YSc3AlN5 (yttrium scandium aluminum nitride) (No. 8); PET-OMat-S (machine-learned potential); shear modulus (Hill average) 123.7 GPa; Young's modulus (Hill average) 302.8 GPa
La4Mn3FeSi4 (lanthanum manganese iron silicide) (No. 25); WC (remark: doubtful: it includes the strain energy of another functional's geometry); formation energy -0.5 eV per atom
wurtzite MgO; SCAN; computed smallest direct gap 4.194 eV; vs lab value: MgO (Fm-3m): band gap 7.7 eV (direct, optical)
intermetallic MnFe2 (No. 12), +2.4% uniaxial deformation along [001]; DFT (LDA); computed band gap 0.0 eV
CuPt-ordered GaAlAs2, P = 1.5 GPa; GW (G₀W₀@PBEsol); computed band gap 1.6 eV
Cu2ThN2 (copper thorium nitride) (No. 147), P = 6 GPa; DFT-r2SCAN (remark: doubtful); hole mass (harmonic mean over directions) 1.176 m_e
CsScCl4 (cesium scandium chloride) (No. 137), ε_biax = +1% in the (001) plane; DFT-PBEsol (remark: doubtful); electron effective mass 3.76 electron masses
InSn (P63/mmc); DFT-PBE; density 6.442 g/cm³; mean distance to the nearest neighbour 3.123 Å; lattice constant a 4.601 Å; lattice constant c 6.566 Å; mean distance from the In site to its 8 nearest neighbours 3.163 Å
IrNiSi4 (iridium nickel silicide) (No. 166); SCAN (remark: doubtful: it includes the strain energy of another functional's geometry); formation energy -0.5 eV per atom
wurtzite HgS (P63mc); PBE+D3(BJ) (remark: without LO-TO splitting); highest zone-center phonon 281 cm⁻¹; vs lab value: HgS (cinnabar, P3121): highest zone-centre phonon 347.6 cm⁻¹ (powder, Raman spectroscopy)
Li2GeS3 (Cc), +3.38% shear strain between [001] and [010]; DFT (LDA) (remark: doubtful); hole mass (harmonic mean over directions) 0.760 m_e
intermetallic Co4InTl (No. 187), P = 6 GPa; DFT (LDA); change in volume -3.101 %
Sn2S3Se (No. 44), +2.4% uniaxial deformation along [100]; DFT-r2SCAN; electron effective mass 0.41 electron masses
As2Sb2S3Te3, 2D form; DFT-PBEsol; electron affinity 4.6 eV
Pb2HfRuO6 (lead hafnium ruthenium oxide) (No. 225), uniaxial ε_[110] = +2.25%, ε⊥ = 0; MACE-MPA-0 (machine-learned potential); energy relative to the unstrained cell 4.888 meV/atom; uniaxial stress, positive in tension 4.907 GPa
Cd4SSeTe2 (No. 156), P3m1 ordered phase, 20% dissimilar pairs; DFT-HSE06; computed band gap 0.9 eV